First-principles data

1. indium antimonide-I, +2% uniaxial strain along [001]: PET-OMat-S (machine-learned potential) (remark: without LO-TO splitting) highest phonon wavenumber at q = 0 (without LO–TO splitting) 162 cm^-1; vs experiment: unstrained InSb (zinc blende, F-43m): highest zone-centre phonon = 180 cm⁻¹ (Raman spectroscopy)
2. hexagonal MgY2Se4 (space group P-6m2, #187): DFT-PBE (remark: without LO-TO splitting) highest phonon wavenumber at q = 0 (without LO–TO splitting) 292 cm^-1
3. orthorhombic CsCu2Br3 (space group Cmcm, #63): DFT-PBE (remark: without LO-TO splitting) highest phonon wavenumber at q = 0 (without LO–TO splitting) 172 cm^-1
4. trigonal PbGeCO (space group P3m1, #156): MACE-MPA-0+D3(BJ) (machine-learned potential) (remark: without LO-TO splitting) highest phonon wavenumber at q = 0 (without LO–TO splitting) 502 cm^-1
5. monoclinic WSSe (space group Pm, #6): r2SCAN+D3(BJ)-ATM (remark: without LO-TO splitting) highest phonon wavenumber at q = 0 (without LO–TO splitting) 425 cm^-1; vs experiment: WSSe (Janus 2H-type monolayer, P3m1): highest zone-centre phonon = 420 cm⁻¹ (monolayer, 298 K, Raman)
6. lithium tetrachlorogallate, 2D sheet: SevenNet-l3i5 (machine-learned potential) (remark: without LO-TO splitting) highest phonon wavenumber at q = 0 (without LO–TO splitting) 364 cm^-1
7. monoclinic Sc3SbSe3Te3 (space group Cm, #8): SevenNet-l3i5 (machine-learned potential) (remark: without LO-TO splitting) highest phonon wavenumber at q = 0 (without LO–TO splitting) 245 cm^-1
8. monoclinic RuCo3Si8 (space group C2/m, #12): MACE-MPA-0 (machine-learned potential) (remark: without LO-TO splitting) highest phonon wavenumber at q = 0 (without LO–TO splitting) 356 cm^-1
9. trigonal Ga6N5As (space group P3m1, #156): MACE-MPA-0 (machine-learned potential) (remark: without LO-TO splitting) highest phonon wavenumber at q = 0 (without LO–TO splitting) 656 cm^-1
10. cubic SrTiO3 (space group Pm-3m), +1% uniaxial strain along [001]: DFT-PBE (remark: without LO-TO splitting) highest phonon wavenumber at q = 0 (without LO–TO splitting) 510 cm^-1; vs experiment: unstrained SrTiO3 (cubic perovskite, Pm-3m): highest zone-centre phonon = 546.1 cm⁻¹ (single crystal, 300 K, FTIR reflectivity)
11. rhombohedral yttrium orthoaluminate (space group R32, #155): SevenNet-l3i5+D3(BJ) (machine-learned potential) (remark: without LO-TO splitting) highest phonon wavenumber at q = 0 (without LO–TO splitting) 704 cm^-1
12. cubic perovskite CsCdF3 (space group Pm-3m), +2% biaxial strain in the (001) plane: DFT-PBEsol (remark: without LO-TO splitting) highest phonon wavenumber at q = 0 (without LO–TO splitting) 409 cm^-1
13. tetragonal Au2BrF (space group I41md, #109): PBE+D3(BJ) (remark: without LO-TO splitting) highest phonon wavenumber at q = 0 (without LO–TO splitting) 381 cm^-1
14. CuPt-ordered Ga2PAs: PET-OMat-S+D3(BJ) (machine-learned potential) (remark: without LO-TO splitting) highest phonon wavenumber at q = 0 (without LO–TO splitting) 353 cm^-1
15. orthorhombic ScB7N8 (space group Cmm2, #35): PET-OMat-S+D3(BJ) (machine-learned potential) (remark: without LO-TO splitting) highest phonon wavenumber at q = 0 (without LO–TO splitting) 1549 cm^-1
16. tetragonal HfZrS4 (space group P-4m2, #115): MACE-MPA-0 (machine-learned potential) (remark: without LO-TO splitting) highest phonon wavenumber at q = 0 (without LO–TO splitting) 330 cm^-1
17. naquite (iron monosilicide), +1.6% biaxial strain in the (001) plane: DFT-r2SCAN (remark: without LO-TO splitting) highest phonon wavenumber at q = 0 (without LO–TO splitting) 478 cm^-1; vs experiment: unstrained FeSi (cubic, P213): highest zone-centre phonon = 466 cm⁻¹ (single crystal, 20 K, infrared reflectivity with Kramers-Kronig analysis)
18. wurtzite indium arsenide (space group P63mc, #186): GFN1-xTB (tight binding) (remark: without LO-TO splitting) highest phonon wavenumber at q = 0 (without LO–TO splitting) 232 cm^-1; vs experiment: InAs (P63mc): highest zone-centre phonon = 217.2 cm⁻¹ (nanostructure, 78 K, Raman scattering)
19. tetragonal Ti2Pt2GeSi (space group P-4m2, #115), +1.5% biaxial strain in the (001) plane: DFT-PBEsol (remark: without LO-TO splitting) highest phonon wavenumber at q = 0 (without LO–TO splitting) 345 cm^-1
20. AuAgO8Cl2 (space group R3m): MACE-MPA-0+D3(BJ) (machine-learned potential) (remark: without LO-TO splitting) highest phonon wavenumber at q = 0 (without LO–TO splitting) 1171 cm^-1
21. orthorhombic YAl2N3 (space group Immm, #71), on the lattice of YSc2N3: rev-vdW-DF2 (remark: without LO-TO splitting) highest phonon wavenumber at q = 0 (without LO–TO splitting) 527 cm^-1
22. tetragonal Ba2ZrSnO6 (space group P4/mmm, #123): SevenNet-l3i5 (machine-learned potential) (remark: without LO-TO splitting) highest phonon wavenumber at q = 0 (without LO–TO splitting) 726 cm^-1
23. hexagonal NbSiC2 (space group P63mc, #186): DFT-PBEsol (remark: without LO-TO splitting) highest phonon wavenumber at q = 0 (without LO–TO splitting) 709 cm^-1
24. TaPd3 (space group Pm-3m): WC (remark: without LO-TO splitting) highest phonon wavenumber at q = 0 (without LO–TO splitting) 206 cm^-1
25. monoclinic Ta5NbC3 (space group Cm, #8): PET-MAD-S 1.6 (machine-learned potential) (remark: without LO-TO splitting) highest phonon wavenumber at q = 0 (without LO–TO splitting) 645 cm^-1
26. cubic Ir3Al (space group Pm-3m, #221): DFT-PBEsol (remark: without LO-TO splitting) highest phonon wavenumber at q = 0 (without LO–TO splitting) 272 cm^-1
27. CdI2-type hafnium diselenide, +1.6% biaxial strain in the (0001) plane: PET-OMAD-S+D3(BJ) (machine-learned potential) (remark: without LO-TO splitting) highest phonon wavenumber at q = 0 (without LO–TO splitting) 217 cm^-1
28. MgCd (space group Pm-3m): PBEsol+U (remark: without LO-TO splitting) highest phonon wavenumber at q = 0 (without LO–TO splitting) 185 cm^-1
29. rhombohedral LiGaF4 (space group R-3m, #166): DFT-PBE (remark: without LO-TO splitting) highest phonon wavenumber at q = 0 (without LO–TO splitting) 537 cm^-1
30. orthorhombic Ti3MoSi4 (space group Pmmm, #47), -2.25% biaxial strain in the (010) plane, other dimensions held: PET-OMat-S (machine-learned potential) (remark: without LO-TO splitting) highest phonon wavenumber at q = 0 (without LO–TO splitting) 446 cm^-1
31. TaP (space group P-6m2), -1.2% biaxial strain in the (0001) plane: PET-OMat-S (machine-learned potential) (remark: without LO-TO splitting) highest phonon wavenumber at q = 0 (without LO–TO splitting) 367 cm^-1; vs experiment: unstrained TaP (I41md): highest zone-centre phonon = 411 cm⁻¹ (single crystal, Raman at room temperature)
32. tetragonal YTiAl2O6 (space group I-42m, #121): DFT-PBE (remark: without LO-TO splitting) highest phonon wavenumber at q = 0 (without LO–TO splitting) 781 cm^-1